Computed values

As measured, unstrained Mg4Ta2O9 (P-3c1) has a = 5.161, c = 14.043 Å. Within PBEsol, corundum-type Mg<sub>4</sub>Ta<sub>2</sub>O<sub>9</sub> (P-3c1) (+1% isotropic strain within the (11-20) plane) is found to have a lattice parameter a of 5.189 Å, a lattice constant c of 14.15 Å, a calculated density of 6.123 g/cm3, a mean nearest-neighbor separation of 1.970 Å, a minimum first-shell coordination distance d<sub>min</sub> of O of 1.906 Å and a longest O–X distance (X = first-shell neighbor) of 2.213 Å.
C<sub>4</sub>H<sub>5</sub>N<sub>3</sub>O<sub>5</sub> (P-1) was studied in TM, where its computed lowest direct bandgap equals 2.611 eV.
Ca<sub>6</sub>SO<sub>2</sub>F<sub>6</sub> (P-31m) was studied in MGGAC, where its electron band mass equals 0.61 m_e.
Pd<sub>3</sub>Al<sub>5</sub> (Pmmm) was studied in PBEsol, where its density of states N(E) averaged over approximately E<sub>F</sub> ± 0.2 eV equals 0.283 states/eV per atom, its shear modulus (VRH average) equals 46.44 GPa, its modulus of elasticity (Hill average) equals 125.9 GPa, its Voigt-Reuss-Hill Poisson ratio ν<sub>VRH</sub> equals 0.355, its longitudinal wave velocity of the polycrystalline aggregate equals 5.636 km s⁻¹ and its speed of sound (shear waves, polycrystal) equals 2.672 km s⁻¹.
InGaMgS<sub>4</sub> (R3m) was studied in r2SCAN, where its volume equals 22 Å³/atom.
Within PBEsol, AgInSeTe (R3m) is found to have a computed band gap E<sub>g</sub> of 0.0 eV.
Within r2SCAN+SOC, an atomically thin sheet of NbSnSe<sub>4</sub> (biaxially strained in plane by +1%) is found to have a vacuum work function of 5.6 eV.
MnCo (P4/mmm) was studied in WC (remark: not the ground state), where its magnetization M equals 0.4 μB/atom.
PbTl<sub>2</sub>MoWO<sub>8</sub> (R3m) was studied in PBEsol, where its E<sub>form</sub> equals -1.7 eV atom⁻¹.
Within r2SCAN, Bi2SbS4 (Imma) (-2% uniaxial strain along [100]) is found to have a volume of 26 Å³/atom.
Within PET-MAD-S 1.6 (machine-learned potential), ordered InAs<sub>0.4</sub>Sb<sub>0.6</sub> (R3m) (remark: without LO-TO splitting) is found to have a top zone-centre optical mode of 215 cm^-1.
Within PBEsol, LiMnC<sub>2</sub>O<sub>6</sub> (R-3) is found to have a density of states N(E) averaged over approximately E<sub>F</sub> ± 0.2 eV of 0.523 states/eV per atom, a DOS spin polarization near E<sub>F</sub> of 100 % and a largest atomic spin magnetic moment of 3.444 μB.